DFT results

PBEsol predicts that SnLi<sub>3</sub> (Fm-3m, #225) has an atomic volume of 17 Å3/atom.
PBEsol, from the optical spectrum gives AgBaO<sub>2</sub> (P4/mmm, #123) (wavelength: 633, thickness: 200) an ω<sub>p</sub>,intra of 4.30 eV.
r2SCAN predicts that ZnGeAsP (Cc, #9) has a r2SCAN-calculated ε<sub>inf</sub> of 11.82.
r2SCAN predicts that MgHf2S3 (R3m) has an E<sub>form</sub> of -1.6 eV per atom.
r2SCAN predicts that B1 InN has an atomic volume of 13 Å3/atom. Experiment gives InN (P63mc) a volume of 15.39 Å³/atom (diffraction).
Boltzmann equation in r²SCAN gives Cs2CaSnO4 (P21/m) (temperature: 300) a directionally averaged lattice contribution to the thermal conductivity at room temperature (DFT, r2SCAN) of 1.16 W/(m·K), a r2SCAN BTE phonon thermal conductivity κ<sub>ph</sub> in the direction of poorest heat conduction at room temperature of 0.92 W/(m·K), a lattice thermal conductivity anisotropy ratio κ<sub>max</sub>/κ<sub>min</sub> at room temperature (BTE, r2SCAN) of 1.41, a mean fractional phonon linewidth at room temperature from r²SCAN Boltzmann transport calculations of 4.7 % and a r2SCAN BTE coherent share of κ<sub>lat</sub> at room temperature of 23 %.
HSE06 gives Bi<sub>2</sub>AgKS<sub>4</sub> (R-3m, #166) a computed E<sub>g</sub> of 1.5 eV.
PBEsol, with the gap widened to HSE06's predicts that cubic Na<sub>2</sub>S (carriers: holes) has a high-frequency dielectric constant with the band gap corrected to the HSE06 value of 3.2 and a total (electronic + ionic) dielectric constant with the gap shifted to that of HSE06 of 6.2.